First-principles data

Task: estimate the PET-OMat-S (machine-learned potential) result for monoclinic Sc3Ru4In in C2/m, no. 12.
Answer: volume per atom 16.6 A^3/atom

Task: estimate the r²SCAN+rVV10 result for Mn substituting for Cu (site 1 of 2) in monoclinic FrRbCu2Te2 in Cm, no. 8 (substitution level 1/12).
Answer: total spin magnetic moment of the cell 4 μ_B and maximum spin magnetic moment on a single atom 3.880 μ_B

Task: estimate the HSE12s result for Na substituting for Sr in infinite-layer SrCuO2 (substitution level 1/8).
Answer: DOS near EF (about ±0.4 eV) 0.163 states/eV per atom

Q: What does DFT-HSE06 give for rhombohedral ordered InAs0.4Sb0.6(11-20) surface in R-3m, no. 166 (8.2 Å thick film)?
A: The theoretical energy band gap is 0.00 eV.
In the lab, bulk InAs0.4Sb0.6 (alloy, F-43m) shows an optical gap of 0.1 eV (298 K, approximate composition of gap minimum; may be raised by Moss-Burstein shift, optical absorption).

Q: What does DFT-PBEsol give for a neutral Se-on-Zr antisite (next to 1 S, 4 Se and 1 Te) in a sheet of Zr3S2Se3Te (27-atom cell, from the pure elements)?
A: The energy of formation is 4.74 eV.

Q: What does DFT-PBEsol give for tetragonal LuPb2(101) surface in I4/mmm, no. 139 (3.6 Å thick film)?
A: The DOS near EF (about ±0.2 eV) is 0.724 states/eV per atom.

Task: estimate the DFT-HSE06 result for monoclinic Sc2W2C3(001) surface in C2/m, no. 12 (5.2 Å thick film) (remark: doubtful: it includes the strain energy of another functional's geometry).
Answer: surface energy γ 2.40 J/m²

Q: What does DFT-HSE06 give for Ta substituting for vanadium in trigonal BaRuV2O8 in P-3m1, no. 164 (substitution level 1/6)?
A: The DOS near EF (about ±0.4 eV) is 0.001 states/eV per atom, the total spin magnetic moment of the cell is 6 μ_B and the maximum spin magnetic moment on a single atom is 1.257 μ_B.

Q: What does DFT-PBEsol give for tetragonal CaAgCuSi2(100) surface in I-4m2, no. 119 (8.2 Å thick film)?
A: The electron work function is 4.03 eV.

Q: What does SevenNet-l3i5 (machine-learned potential) give for F substituting for O (site 8 of 8) in orthorhombic HfNbTi2O8 in Pmm2, no. 25 (substitution level 1/16)?
A: The substitution energy is -0.14 eV.

Task: estimate the vdW-DF3-opt2 result for monoclinic ZrTa3Pt2Ge4 in Cm, no. 8.
Answer: formation energy -0.41 eV/atom

Task: estimate the HSE12 result for tetragonal Ti2Ni2CuAl5(100) surface in P4/mbm, no. 127 (13.0 Å thick film).
Answer: electron work function 4.44 eV

Task: estimate the HISS+SOC result for α-UO3 in P-3m1, no. 164.
Answer: theoretical smallest valence-to-conduction band gap at the same k-point 3.738 eV
In experiments on UO3 (P21), the band gap is 2.17 eV (experimental value quoted from Idriss).

Q: What does MACE-MPA-0 (machine-learned potential) give for a neutral Sn vacancy in SnGe5Si2 in Pmm2 (32-atom cell, from the pure elements)?
A: The energy of formation is 1.89 eV.

Task: estimate the MACE-MPA-0 (machine-learned potential) result for tetragonal VRu2Si in P4_2/mmc, no. 131.
Answer: elastic stiffness constant C44 123.8 GPa, largest normal-mode wavenumber at the simulation cell's Brillouin-zone center 361.8 1/cm, isotropic Poisson ratio (VRH) 0.319, polycrystalline P-wave velocity 6.899 km/s, S-wave velocity of the polycrystalline material 3.557 km/s and Debye temperature from elastic wave velocities 504.1 K

Task: estimate the r²SCAN+D3(BJ) result for a sheet of Ti2VSe6 in C2/m (2 layers).
Answer: DOS near EF (about ±0.2 eV) 0.364 states/eV per atom, spin polarization P close to the Fermi level 68.77 % and maximum spin magnetic moment on a single atom 1.459 μ_B

Q: What does DFT-r2SCAN give for Mg substituting for Hf in tetragonal Hf2Ge in I4/mcm, no. 140 (substitution level 1/16)?
A: The DOS near EF (about ±0.4 eV) is 0.499 states/eV per atom.

Task: estimate the r²SCAN+SOC result for Zr substituting for Ta (6-fold site) in Ta3ZnC2 in P63/mmc (1 in 24).
Answer: DOS near EF (about ±0.4 eV) 0.366 states/eV per atom

Task: estimate the DFT-r2SCAN result for Cr substituting for Nb in tetragonal ordered Ta0.5Nb0.5W in P4/mmm, no. 123 (substitution level 1/8).
Answer: lattice parameter a 3.213 angstrom, c-axis length 6.436 angstrom, mean dopant–neighbour distance over the 8 closest atoms 2.731 angstrom and ΔV/V (per-atom volumes) -1.099 %

Q: What does DFT-PBEsol give for orthorhombic InGaAlP3 in Pmm2, no. 25?
A: The theoretical energy band gap is 1.41 eV.

Q: What does PET-MAD-S 1.6 (machine-learned potential) give for a neutral Pd vacancy (site 3 of 3) in Pd7B3 in P63mc (40-atom cell, Pd-rich)?
A: The energy of formation is 1.50 eV.

Q: What does DFT-r2SCAN give for neutral interstitial N in monoclinic In6Al2N5P3 in Cm, no. 8 (supercell of 32 atoms)?
A: The DOS near EF (about ±0.4 eV) is 0.110 states/eV per atom.

Task: estimate the DFT-HSE06 result for a thin film exposing the (100) face of ordered In0.5Ga0.5N (~8 Å slab cut parallel to {11-20} of the hexagonal parent structure, with Sc occupying the outermost In sites).
Answer: electron affinity χ 2.72 eV

Task: estimate the r²SCAN+SOC result for La2Rh3Al in R-3m.
Answer: DOS near EF (about ±0.4 eV) 0.411 states/eV per atom